When Ga2AlNSb2 (I-4m2) is calculated with r²SCAN, the atomic volume is 21 Å3/atom.

When AgAlS2 (Pna21) is calculated with r²SCAN, the atomic volume is 21 Å3/atom. In the lab, AgAlS2 (P3m1) shows a volume of 18.14 Å³/atom (diffraction).

When zinc-blende SiGe (F-43m) is calculated with AM05, the atomic volume is 22 Å3/atom.

When Cu2Cs2SSe (Amm2) is calculated with r²SCAN+D3(BJ)-ATM, the atomic volume is 34 Å3/atom.

When ScTiB4 (P6/mmm) (1 + 1 superlattice) is calculated with PET-OMAD-S (machine-learned potential), the atomic volume is 9 Å3/atom.

We ran DFT-LDA on SnLa2PbO6 (R3) and found that its atomic volume is 15 Å3/atom.

When ZrNiAl-type AlPdY is calculated with GGA-PBEsol, the atomic volume is 19 Å3/atom.

When YNbO4 (Cmmm) is calculated with DFT-LDA, the atomic volume is 13 Å3/atom. When YNbO4 (C2/c) is measured, the volume is 12.22 Å³/atom (diffraction).